{"compound": "Y5Si3", "space_group": "I4/mcm", "system": "neutral Si vacancy (VSi) (10-fold site), 32-atom supercell", "method": "r²SCAN+D3(BJ)", "density of states within about 0.4 eV of the Fermi level [states/eV per atom]": 1.010}
{"compound": "CdHgTe2", "space_group": "P3m1", "method": "r²SCAN+D4", "calculated widest gap near the Fermi level [eV]": 0.209, "calculated gap between filled and empty levels [eV]": 0.209}
{"compound": "CaAu6Si2", "space_group": "P4/mmm", "system": "substitutional Cu on the Au site (CuAu) (14-fold site), substituted fraction x = 1/24", "method": "r²SCAN+SOC", "remark": "doubtful: it includes the strain energy of another functional's geometry", "substitution energy [eV]": 0.15}
{"compound": "AgAl", "system": "(100)-cut slab, roughly 9 Å in thickness, a {110} face of the cubic parent, outermost aluminum substituted with tin", "method": "DFT-r2SCAN", "calculated band gap [eV]": 0.00}
{"compound": "Nb4O5", "space_group": "P42/nmc", "system": "substitutional Hf on the Nb site (HfNb), substituted fraction x = 1/16", "method": "PET-MAD-S 1.6 (machine-learned potential)", "substitution energy [eV]": -1.52}
{"compound": "monoclinic MoTe2", "method": "rev-vdW-DF2", "remark": "doubtful: it includes the strain energy of another functional's geometry", "energy of formation [eV per atom]": -0.16, "measured": "formation enthalpy -84 kJ/mol (powder, 298.15 K, quoted from O'Hare and Hope)"}
{"compound": "RbNaTeBr6", "space_group": "P312", "system": "neutral O at an interstitial site (O_i), 27-atom simulation cell, with respect to the elemental phases", "method": "WC", "remark": "doubtful: it includes the strain energy of another functional's geometry", "defect formation energy [eV]": -0.01}
{"compound": "Zr3Fe2Cu", "space_group": "P4/mmm", "method": "N12", "calculated band gap [eV]": 0.00}
{"compound": "Y2MnIr4Si3", "space_group": "P-4m2", "system": "substitutional Zr on the Y site (ZrY), substituted fraction x = 1/8", "method": "DFT-r2SCAN", "remark": "not the ground state", "substitution energy [eV]": 0.79}
{"compound": "MgNi3", "space_group": "P-4m2", "system": "neutral Ni vacancy (VNi) (16-fold site), 24-atom supercell", "method": "HISS", "density of states within about 0.4 eV of the Fermi level [states/eV per atom]": 0.557}
{"compound": "Ba8Pt5", "space_group": "Amm2", "system": "neutral Ba vacancy (4-fold site), 26-atom cell", "method": "DFT-HSE06", "density of states within about 0.4 eV of the Fermi level [states/eV per atom]": 0.515}
{"compound": "MgBe2Te3", "space_group": "Cc", "system": "substitutional Au on the Be site (AuBe) (site 1 of 2), substituted fraction x = 1/12", "method": "DFT-HSE06", "substitution energy [eV]": 1.59}
{"compound": "FePd2Pt2", "space_group": "Cm", "method": "DFT-r2SCAN", "volume [Å³ per atom]": 14.7}
{"compound": "PtPdNi2", "space_group": "R-3m", "method": "DFT-r2SCAN", "lowest optical phonon at the zone centre (negative if imaginary) [cm⁻¹]": 71.30}
{"compound": "TaNbCo4Ga2", "space_group": "P4/mmm", "method": "DFT-PBEsol", "volume [Å³ per atom]": 12.7}
{"compound": "TiMoC", "space_group": "R3m", "system": "Cr substituting for Mo (site 2 of 2), 1 in 8", "method": "MS-PBEl", "remark": "doubtful: it includes the strain energy of another functional's geometry", "substitution energy [eV]": 0.67}
{"compound": "InPb2I5", "space_group": "Fmmm", "system": "neutral I vacancy (VI) (14-fold site), 32-atom supercell", "method": "DFT-HSE06", "calculated widest gap near the Fermi level [eV]": 2.467, "calculated gap between filled and empty levels [eV]": 0.000}
{"compound": "Pt6Pd5Ga", "space_group": "Immm", "system": "(001) surface, 11.7 Å film", "method": "DFT-PBEsol", "density of states within about 0.2 eV of the Fermi level [states/eV per atom]": 1.356}
{"compound": "Pb6S2Se3Te", "space_group": "P-1", "system": "neutral S vacancy (VS), 36-atom simulation cell, with respect to the elemental phases", "method": "DFT-r2SCAN", "defect formation energy [eV]": 2.48}
{"compound": "Li4CaSb2(11-20) slab", "space_group": "R-3m", "system": "9.3 Å thick layer", "method": "DFT-HSE06", "calculated smallest direct gap [eV]": 1.596}
{"compound": "MgHfNiZn(110) slab", "space_group": "F-43m", "system": "8.9 Å thick layer", "method": "PET-OMat-S (machine-learned potential)", "surface energy [J/m²]": 1.37}
{"compound": "CrPO5", "system": "2D form", "method": "DFT-PBEsol", "electron affinity [eV]": 5.54}
{"compound": "Ti5VN3", "space_group": "Cmmm", "system": "substitutional S on the N site (S_N) (site 4 of 4), substituted fraction x = 1/12", "method": "DFT-r2SCAN", "substitution energy [eV]": 2.53}
{"compound": "tetragonal GeO2", "system": "substitutional Br on the O site (BrO), substituted fraction x = 1/16", "method": "DFT-r2SCAN", "lattice constant a [Å]": 4.707, "lattice constant c [Å]": 2.917, "mean distance from the doped site to its 3 nearest neighbours [Å]": 2.425, "change in volume per atom [%]": 15.01}
{"compound": "CdZnSe2", "space_group": "I-42d", "method": "DFT-r2SCAN", "lattice constant a [Å]": 5.925, "lattice constant c [Å]": 11.66}
{"compound": "Sc2PdAg(110) slab", "space_group": "P4/mmm", "system": "7.0 Å thick layer", "method": "DFT-r2SCAN", "work function [eV]": 3.49}
{"compound": "L12 Mn3Sb", "space_group": "Pm-3m", "system": "(111) surface, 6.5 Å film", "method": "MACE-MPA-0 (machine-learned potential)", "surface energy [J/m²]": 1.07}
{"compound": "AgCd2AlS4", "space_group": "I-42m", "method": "r²SCAN-L", "energy of formation [eV per atom]": -0.85}
{"compound": "CoNiInSb", "space_group": "P21", "system": "(100) surface, 19.4 Å film", "method": "WC", "density of states within about 0.2 eV of the Fermi level [states/eV per atom]": 0.691}
{"compound": "BaZn2GeSi", "space_group": "I4mm", "system": "Sr substituting for Ba, 1 in 5", "method": "r²SCAN+D3(BJ)", "density of states within about 0.4 eV of the Fermi level [states/eV per atom]": 0.159}
{"compound": "K2Li2PbO4", "space_group": "C2/m", "system": "neutral K interstitial (K_i), 27-atom simulation cell, with respect to the elemental phases", "method": "DFT-r2SCAN", "defect formation energy [eV]": 1.87}
{"compound": "SrLa2S2F4", "space_group": "I4/mmm", "system": "(100) surface, 6.0 Å film", "method": "SevenNet-l3i5 (machine-learned potential)", "surface energy [J/m²]": 0.83}